{"formula": "fluorite-type silicon(IV) oxide", "sg": "Fm-3m, #225", "xc": "GW (G0W0 from PBE)", "calculated E_g (direct) [eV]": 3.515, "measured": "SiO2 (P42/mnm): optical gap 8.75 eV (single crystal, 290 K, optical absorption threshold)"}
{"formula": "cubic potassium orthotungstate", "sg": "Fd-3m, #227", "xc": "r2SCAN meta-GGA", "remark": "doubtful: it includes the strain energy of another functional's geometry", "E_f [eV atom⁻¹]": -2.34, "measured": "K2WO4 (monoclinic, C2/m): formation enthalpy -1580 kJ/mol"}
{"formula": "orthorhombic ordered W0.25Mo0.75", "sg": "Cmmm, #65", "xc": "r2SCAN+SOC", "DOS within ~0.2 eV of E_F [states/eV per atom]": 0.536, "mean magnitude of the group velocity on the Fermi surface [10⁵ m/s]": 7.481}
{"formula": "cubic Cr4FeZnS8", "sg": "F-43m, #216", "xc": "DFT (PBEsol)", "remark": "not the ground state", "mass density [g/cm3]": 4.070, "mean NN distance [Å]": 2.311, "a-axis lattice constant [Å]": 9.851, "average distance from the Zn site to its 4 nearest neighbors [Å]": 2.305}